Computed values

formula	symmetry	case	theory	remark	result	experimental value
Sn2SbCl	R-3m	(11-20) surface, 4.5 Å slab	GGA-PBE	-	ionization potential 4.39 eV	-
MnSiSb2	P3m1	(11-20) surface, 5.9 Å film	DFT-LDA	-	magnetic moment 0.24 μB/atom	-
ordered In0.5Ga0.5Se	P3m1	two-dimensional (2D) nanosheet, layer count 4	PBEsol+D3	-	ionization potential 5.46 eV	-
SnGeO4	Cmmm	(100) surface, 6.5 Å film	GGA-PBEsol	-	mean distance to the nearest neighbour 1.894 Å; distance between the film's outermost nuclei 6.319 Å; shortest distance between two atoms 1.778 Å	-
ordered Sc0.5Al0.5N	Pmmn	-	GGA-PBEsol	-	bulk modulus 231 GPa	-
PbCdSnTe3	P3m1	neutral tin-on-tellurium antisite (next to 3 Pb and 3 Sn), 24-atom cell, μi = μi(pure element)	rev-vdW-DF2	doubtful: it includes the strain energy of another functional's geometry	formation energy 1.47 eV	-
MgZn2S2Se	I-4m2	(100) surface, 8.0 Å slab	HSE06@PBE	-	calculated band gap 3.31 eV	-
BaMg4Y	P-6m2	-	PET-MAD-S 1.6 (machine-learned potential)	-	bulk modulus 27 GPa	-
InGaS3	R3c	(11-20) surface, 6.4 Å film	HSE06@PBE	-	electron affinity 4.77 eV	-
Mn6FeCu	Pm-3	hafnium dopant on a manganese site, Hf doping level: 16.7%	PW91	-	density of states within about 0.4 eV of the Fermi level 1.318 states/eV per atom; spin polarisation near the Fermi level 5.04 %; net spin moment of the cell 4.385 μB; largest spin moment on one atom 1.473 μB	-
Al7As4Sb3	R3m	-	GGA-PBE	-	calculated widest gap near the Fermi level 0.651 eV; calculated gap between filled and empty levels 0.651 eV	Al7As4Sb3 (alloy, F-43m): band gap 1.64 eV (film, photocurrent spectrum)
FeCo3	P4/mmm	ruthenium dopant on a cobalt site (next to 12 Co), on 1 of 24 sublattice sites	MACE-MPA-0 (machine-learned potential)	doubtful: it relaxed to a cell whose proportions differ from the given one's by over 8%	substitution energy 0.63 eV	-